DFT results

Crystal & Space group & Case & observed & Theory & Remark & Result \\
\hline
Ir2FeSn & Fm-3m & - & - & PET-OMat-S (machine-learned potential) & doubtful: the cell is unstable against strain in DFT & elastic constant C11 86.22 GPa; elastic constant C12 239.7 GPa; elastic constant C44 66.81 GPa \\
rhombohedral HgPb$_3$Se$_4$ & R-3m & - & - & MACE-MPA-0 (machine-learned potential) & - & elastic constant C11 20.12 GPa; elastic constant C12 84.04 GPa; elastic constant C13 37.16 GPa; elastic constant C33 66.10 GPa; elastic constant C44 -50.21 GPa \\
trigonal MnZnTe$_2$ & P-3m1 & - & - & PET-OMat-S (machine-learned potential) & not the ground state & elastic constant C11 69.47 GPa; elastic constant C12 41.83 GPa; elastic constant C13 38.38 GPa; elastic constant C33 64.36 GPa; elastic constant C44 2.84 GPa \\
hexagonal CuKO & P6$_3$/mmc & - & - & SevenNet-0 (machine-learned potential) & - & elastic constant C11 75.28 GPa; elastic constant C12 79.33 GPa; elastic constant C13 22.10 GPa; elastic constant C33 72.10 GPa; elastic constant C44 12.29 GPa \\
tetragonal Ag$_2$MgSiO$_4$ & I-4 & - & - & MACE-MPA-0 (machine-learned potential) & - & elastic constant C11 79.43 GPa; elastic constant C12 122.2 GPa; elastic constant C13 80.14 GPa; elastic constant C33 107.3 GPa; elastic constant C44 9.86 GPa \\
rhombohedral Li$_7$NaO$_4$ & R-3m & - & - & MACE-MPA-0 (machine-learned potential) & - & elastic constant C11 70.82 GPa; elastic constant C12 41.52 GPa; elastic constant C13 17.12 GPa; elastic constant C33 84.68 GPa; elastic constant C44 9.03 GPa \\
Pb2SbF & P4/mmm & on the lattice of Ba2SbF & - & SevenNet-0 (machine-learned potential) & - & elastic constant C11 13.61 GPa; elastic constant C12 28.27 GPa; elastic constant C13 2.74 GPa; elastic constant C33 20.45 GPa; elastic constant C44 4.50 GPa \\
tetragonal CaBaAs & I4/mmm & - & - & SevenNet-l3i5 (machine-learned potential) & - & elastic constant C11 35.04 GPa; elastic constant C12 3.72 GPa; elastic constant C13 18.02 GPa; elastic constant C33 82.79 GPa; elastic constant C44 -4.29 GPa \\
AuCuZn2 & Fm-3m & on the lattice of AuAgZn2 & - & MACE-MPA-0 (machine-learned potential) & - & elastic constant C11 68.95 GPa; elastic constant C12 69.22 GPa; elastic constant C44 31.28 GPa \\
fcc tungsten & - & - & - & PW91 & doubtful: the cell is unstable against strain in DFT & elastic constant C11 83.82 GPa; elastic constant C12 402.7 GPa; elastic constant C44 -134.6 GPa \\
tetragonal ZnSnS$_2$ & P4mm & - & - & rev-vdW-DF2 & doubtful: the cell is unstable against strain in DFT & elastic constant C11 55.19 GPa; elastic constant C12 121.9 GPa; elastic constant C13 10.83 GPa; elastic constant C33 26.58 GPa; elastic constant C44 2.66 GPa \\
rhombohedral Al$_2$InYO$_6$ & R32 & - & - & MACE-MPA-0 (machine-learned potential) & - & elastic constant C11 -121.7 GPa; elastic constant C12 621.7 GPa; elastic constant C13 75.18 GPa; elastic constant C33 295.4 GPa; elastic constant C44 86.47 GPa \\
cuprite-type silver oxide & - & - & - & DFT (r2SCAN) & - & elastic constant C11 83.50 GPa; elastic constant C12 82.81 GPa; elastic constant C44 -1.58 GPa \\
cubic Mn$_2$PtCu & F-43m & - & - & MACE-MPA-0 (machine-learned potential) & not the ground state & elastic constant C11 125.5 GPa; elastic constant C12 148.4 GPa; elastic constant C44 100.3 GPa \\
cubic NbLaO$_3$ & Pm-3m & - & - & SevenNet-l3i5 (machine-learned potential) & - & elastic constant C11 359.2 GPa; elastic constant C12 107.1 GPa; elastic constant C44 -6.34 GPa \\
trigonal Ga$_2$BiN$_3$ & P3m1 & - & - & PET-OMat-S (machine-learned potential) & doubtful: the cell is unstable against strain in DFT & elastic constant C11 207.9 GPa; elastic constant C12 96.68 GPa; elastic constant C13 44.96 GPa; elastic constant C33 167.7 GPa; elastic constant C44 -61.38 GPa \\
cubic RuCo$_7$ & Im-3m & - & - & SevenNet-l3i5 (machine-learned potential) & - & elastic constant C11 145.5 GPa; elastic constant C12 173.0 GPa; elastic constant C44 168.0 GPa \\
trigonal lanthanum gadolinium oxide (LaGdO$_3$) & P3m1 & - & - & MACE-MPA-0 (machine-learned potential) & - & elastic constant C11 194.2 GPa; elastic constant C12 127.8 GPa; elastic constant C13 78.96 GPa; elastic constant C33 145.4 GPa; elastic constant C44 52.38 GPa \\
LiBe2CdGe & P4/nmm & - & - & PET-OMAD-S (machine-learned potential) & - & elastic constant C11 64.62 GPa; elastic constant C12 71.78 GPa; elastic constant C13 40.19 GPa; elastic constant C33 127.1 GPa; elastic constant C44 19.13 GPa \\
hexagonal scandium phosphide (ScP) & P6$_3$mc & on the lattice of InP & - & DFT (LDA) & - & elastic constant C11 82.45 GPa; elastic constant C12 62.10 GPa; elastic constant C13 64.24 GPa; elastic constant C33 54.17 GPa; elastic constant C44 11.55 GPa \\
CaF2-type nickel disilicide & - & - & - & GFN1-xTB (tight binding) & - & elastic constant C11 95.03 GPa; elastic constant C12 98.21 GPa; elastic constant C44 18.27 GPa \\
cubic platinum (Pt) & Fm-3m & - & C11 = 347 GPa (cubic, single crystal, 298 K), C12 = 251 GPa (fcc), C44 = 77 GPa (extrapolated to 0 K) & GFN1-xTB (tight binding) & - & elastic constant C11 196.6 GPa; elastic constant C12 192.9 GPa; elastic constant C44 -29.87 GPa \\
fluorite hafnium dihydride & - & - & - & DFT-PBEsol & doubtful: the cell is unstable against strain in DFT & elastic constant C11 98.05 GPa; elastic constant C12 189.2 GPa; elastic constant C44 -45.35 GPa \\
B2 TaRu & Pm-3m & - & - & r²SCAN+rVV10 & doubtful: the cell is unstable against strain in DFT & elastic constant C11 124.1 GPa; elastic constant C12 352.4 GPa; elastic constant C44 90.45 GPa \\
cubic NiPtSi & F-43m & - & - & MACE-MPA-0 (machine-learned potential) & doubtful: the cell is unstable against strain in DFT & elastic constant C11 135.6 GPa; elastic constant C12 159.6 GPa; elastic constant C44 -65.73 GPa \\
tetragonal CuPbH$_4$ & P4/mmm & - & - & MACE-MPA-0 (machine-learned potential) & doubtful: it relaxed to a cell whose proportions differ from the given one's by over 8% & elastic constant C11 44.59 GPa; elastic constant C12 41.41 GPa; elastic constant C13 18.37 GPa; elastic constant C33 57.43 GPa; elastic constant C44 -8.40 GPa \\
hexagonal La$_2$CdP$_2$Te & P-6m2 & - & - & PET-OMat-S (machine-learned potential) & - & elastic constant C11 59.80 GPa; elastic constant C12 32.70 GPa; elastic constant C13 32.84 GPa; elastic constant C33 82.46 GPa; elastic constant C44 -0.71 GPa \\
CaS2 & I4/mmm & - & - & MACE-MPA-0 (machine-learned potential) & - & elastic constant C11 97.71 GPa; elastic constant C12 42.97 GPa; elastic constant C13 -3.27 GPa; elastic constant C33 35.05 GPa; elastic constant C44 -5.90 GPa \\
cubic cuprous oxide (Cu$_2$O) & Pn-3m & - & C11 = 121 GPa, C12 = 105 GPa (cuprite, simple cubic, quoted earlier experiment), C44 = 10.9 GPa (cubic) & rigid-ion Morse (force field) & - & elastic constant C11 105.9 GPa; elastic constant C12 114.0 GPa; elastic constant C44 19.62 GPa \\
hcp Pd & P63/mmc & - & - & GFN1-xTB (tight binding) & - & elastic constant C11 160.6 GPa; elastic constant C12 163.4 GPa; elastic constant C13 125.9 GPa; elastic constant C33 195.7 GPa; elastic constant C44 20.09 GPa \\
rhombohedral NbCrCSi & R3m & - & - & PET-OMat-S (machine-learned potential) & - & elastic constant C11 245.4 GPa; elastic constant C12 133.2 GPa; elastic constant C13 141.1 GPa; elastic constant C33 267.9 GPa; elastic constant C44 -3.75 GPa \\
hexagonal NbLiCl$_3$ & P6$_3$/mmc & - & - & DFT (r2SCAN) & - & elastic constant C11 44.00 GPa; elastic constant C12 35.59 GPa; elastic constant C13 12.23 GPa; elastic constant C33 64.01 GPa; elastic constant C44 -1.11 GPa \\